DFT results

La2Cu (I4/mcm) was studied in DFT (r2SCAN), where its volume equals 28.9 Å³ per atom.
Within r²SCAN+rVV10, InTeBr (Pnnm) is found to have a volume of 34.3 Å³ per atom. Experiment gives InTeBr (P21/c) a volume of 34.31 Å³/atom (diffraction).
Within r²SCAN+rVV10, Cs3S4I9 (P2) is found to have a volume of 46.0 Å³ per atom.
Within DFT (r2SCAN), Sr2SnTe3 (Immm) is found to have a volume of 36.2 Å³ per atom.
Within r²SCAN+rVV10, MnSe (P4/nmm) is found to have a volume of 23.1 Å³ per atom. As measured, MnSe (P63mc) has a volume of 24.70 Å³/atom (diffraction).
Within HSE06+D3, KSnAs (R3m) is found to have a volume of 29.7 Å³ per atom. In the lab, KSnAs (P63mc) shows a volume of 31.13 Å³/atom (diffraction).
Within r²SCAN+rVV10, HgGa2Te2Br4 (P2/m) is found to have a volume of 33.2 Å³ per atom.
SrMo2O6 (Fm-3m) was studied in DFT (r2SCAN), where its volume equals 12.9 Å³ per atom.
TaI2ClF6 (Cc) was studied in rev-vdW-DF2, where its volume equals 23.9 Å³ per atom.
chalcopyrite CdSiAs2 (I-42d) was studied in DFT (r2SCAN), where its volume equals 23.9 Å³ per atom.
In2ZrSi3O9 (P63/m) was studied in hybrid DFT (HSE06), where its volume equals 14.6 Å³ per atom.
Rb3GeF7 (P4/mbm) was studied in DFT (r2SCAN), where its volume equals 17.2 Å³ per atom.
Within DFT (r2SCAN), MgZn2N2 (P-3m1) is found to have a volume of 10.9 Å³ per atom.
PdSe6Br2 (P-1) was studied in optB86b-vdW, where its volume equals 26.2 Å³ per atom.
Ni2PdCd2Zn (P4/mmm) was studied in DFT (r2SCAN), where its volume equals 14.4 Å³ per atom.
Within rev-vdW-DF2, MgI2·2H2O (C2/m) is found to have a volume of 17.5 Å³ per atom.
Cs4PtH4 (P4/nmm) was studied in r²SCAN+rVV10, where its volume equals 42.9 Å³ per atom.
CuHgAlCl6 (C2) was studied in r²SCAN+D4, where its volume equals 26.5 Å³ per atom.
BaIn2Te4 (Ama2) was studied in r²SCAN+rVV10, where its volume equals 38.3 Å³ per atom.
KAsP2S6 (P21) was studied in r²SCAN+rVV10, where its volume equals 24.0 Å³ per atom.
LiPO3 (R-3) was studied in r²SCAN+rVV10, where its volume equals 14.4 Å³ per atom. When LiPO3 (P21/c) is measured, the volume is 11.91 Å³/atom (diffraction).
SnTaS2 (P6_3/mmc) was studied in vdW-DF3-opt2, where its volume equals 20.8 Å³ per atom. Experimentally, SnTaS2 (P63/mmc) has a volume of 20.49 Å³/atom (diffraction).
Within DFT (r2SCAN), Cs2SiOTe2 (P2_1/m) is found to have a volume of 39.0 Å³ per atom.
Within DFT (r2SCAN), Li2CdSnS4 (I-42m) is found to have a volume of 22.7 Å³ per atom. Measurements on Li2CdSnS4 (Pmn21) find a volume of 22.48 Å³/atom (296 K, diffraction).